DFT results

According to DFT (r2SCAN), MgTaB4 (Immm) has a ρλ figure of merit along the worst transport axis of 23.1 ×10⁻¹⁶ Ω m².

According to hybrid DFT (HSE06), KUGeO5 (C2/c) has a maximum absolute site-projected moment within U spheres of 0.87 μB.

At the DFT (r2SCAN) level, Sm-type lithium shows a plasma energy of 6.82 eV, a root mean square (RMS) electron velocity on the Fermi surface of 8.94 ×10⁵ m/s, a product of electrical resistivity ρ and carrier mean free path λ of 9.81 ×10⁻¹⁶ Ω m², a smallest principal plasma frequency of 6.69 eV, a highest plasma frequency ωp in any direction of 7.07 eV and a resistivity × MFP along the best axis of 9.70 ×10⁻¹⁶ Ω m². In experiments on Li (Im-3m), the plasma energy is 6.4 eV (by fitting optical data).

At the DFT (r2SCAN) level, SrPt2GeSb (P21/m) shows an average Sr Bader charge of 1.44 e, an average Pt Bader charge of -1.03 e, an average Ge Bader charge of 0.29 e and an average Sb Bader charge of 0.34 e.

At the DFT (r2SCAN) level, Hf6CoGe2 (P-62m) shows an unscreened Drude plasma energy of 3.56 eV, a smallest principal Drude plasma energy ħω_p of 2.28 eV, a lowest bulk plasmon energy of 18.45 eV, a solar absorptivity of the opaque material of 44 %, a light transmittance τv of a 10 nm layer of 25 % and an energy width ΔE of the hyperbolic window of 0.00 eV.

According to DFT (r2SCAN), Y2AuZn2 (C2/m) has a ⟨V_Bader⟩(Y) of 17.4 Å³, a ⟨V_Bader⟩(Au) of 28.5 Å³ and a ⟨V_Bader⟩(Zn) of 22.8 Å³.

At the DFT (r2SCAN) level, SrCaCuF6 (P-31c) shows a pressure coefficient of the band gap dE_g/dP of -9.7 meV/GPa, a computed hydrostatic deformation potential of the gap (dE_g/dlnV) of 0.60 eV, a computed dE_g^dir/d ln V of 0.62 eV, a relative change in magnetic moment per unit volumetric strain, (dM/M)/(dV/V) of 0.00 and a modulus of hydrostatic compression of 61.4 GPa.

At the r2SCAN+rVV10 level, C14H20BN (P21/m) shows a 2p-projected electron count per C site in the occupied bands of 3.0, a VBM-referenced center of mass of the occupied C 2p partial DOS of -4.47 eV, a 1s-projected electron count per H site in the occupied bands of 0.8, a VBM-referenced center of mass of the occupied H 1s partial DOS of -5.15 eV, a 2p-projected electron count per B site in the occupied bands of 1.9 and a VBM-referenced center of mass of the occupied B 2p partial DOS of -3.27 eV.

According to DFT (r2SCAN), TaSbO5 (C2/c) has a ⟨V_Bader⟩(Ta) of 9.1 Å³, a ⟨V_Bader⟩(Sb) of 8.7 Å³ and a ⟨V_Bader⟩(O) of 13.5 Å³.

At the DFT (r2SCAN) level, BaPd2SnAs (I4/mmm) shows a 5d-projected local density of states at the Fermi level per eV per barium atom of 0.32, a 4d-projected local density of states at the Fermi level per eV per palladium atom of 0.22, a 5s-projected local density of states at the Fermi level per eV per tin atom of 0.065, a 5p-projected local density of states at the Fermi level per eV per tin atom of 0.48, a 4s-projected local density of states at the Fermi level per eV per arsenic atom of 0.017 and a 4p-projected local density of states at the Fermi level per eV per arsenic atom of 0.36.

At the DFT (r2SCAN) level, MnCu14Au (Amm2) shows a ⟨V_Bader⟩(Mn) of 10.8 Å³, a ⟨V_Bader⟩(Cu) of 11.8 Å³ and a ⟨V_Bader⟩(Au) of 17.9 Å³.

At the DFT (r2SCAN) level, Hf4ZrN4 (I4/m) shows an ε2 at 0.5 eV excluding the intraband (Drude) term of 52, an ε2 at 0.75 eV excluding the intraband (Drude) term of 50, an ε2 at 1 eV excluding the intraband (Drude) term of 41, an ε2 at 1.25 eV excluding the intraband (Drude) term of 29, an ε2 at 1.5 eV excluding the intraband (Drude) term of 23 and an ε2 at 2 eV excluding the intraband (Drude) term of 21.

At the r2SCAN+rVV10 level, LaYC (P3m1) shows an average La Bader charge of 1.00 e, an average Y Bader charge of 1.26 e and an average C Bader charge of -2.26 e.

According to DFT (r2SCAN), SrMgPt (P4/nmm) has a real permittivity ε′ at 633 nm of -12 and an imaginary part of the relative permittivity at 633 nm of 14.

According to DFT (r2SCAN), La2Co2Si2C (C2/m) has a relative change in magnetic moment per unit volumetric strain, (dM/M)/(dV/V) of 5.24 and a modulus of hydrostatic compression of 92.3 GPa.

At the DFT (r2SCAN) level, double perovskite Sr2DyNbO6 shows a bulk modulus B0 of 150 GPa.

According to DFT (r2SCAN), Y3Ir2Zn (P4/mmm) has an optical absorption per unit volume of a small spherical particle in water between 400 and 700 nm of 23 μm²/μm³ and an optical absorption per unit volume of a small spherical particle in water between 700 and 1350 nm of 4.8 μm²/μm³.

At the hybrid DFT (HSE06) level, C17H16N2S (P-1) shows a computed bandgap of 2.2 eV.

According to DFT (r2SCAN), La4Cd3In (R-3m) has a formation enthalpy of -0.4 eV per atom.

At the r2SCAN+SOC level, Ra2CdWO6 (Fm-3m) shows a bandgap (r2SCAN, SOC included) of 3.48 eV.

At the DFT (r2SCAN) level, Y3PtZn3 (Imm2) shows a 4d-projected local density of states at the Fermi level per eV per yttrium atom of 1.11, a 5d-projected local density of states at the Fermi level per eV per platinum atom of 0.15 and a 3d-projected local density of states at the Fermi level per eV per zinc atom of 0.011.

According to DFT (r2SCAN), YNi4P3 (P4/mmm) has a ρλ figure of merit along the worst transport axis of 11.2 ×10⁻¹⁶ Ω m².

According to r2SCAN+rVV10, TlFeSe2 (C2/m) has a thallium electric field gradient (Vzz) of 5.60 ×10²¹ V/m², an asymmetry parameter η of the Tl EFG tensor of 0.92, an iron electric field gradient (Vzz) of -1.79 ×10²¹ V/m² and an asymmetry parameter η of the Fe EFG tensor of 0.33.

At the hybrid DFT (HSE06) level, Cs4PaU3S12 (Im-3m) shows a computed bandgap of 1.6 eV.